First-principles data

Calculations on ZnRbSeH (R-3m) with PET-OMAD-S (machine-learned potential) yield a lowest zone-center optical phonon frequency (negative if imaginary) of 48.16 cm⁻¹. With DFT-PBEsol, we obtain for Cu2Sb-type AlMnGe (+0.5% uniaxial strain along [100]) a mean atomic volume of 14.4 A^3/atom. When unstrained AlMnGe (P4/nmm) is measured, the volume is 15.15 Å³/atom (diffraction).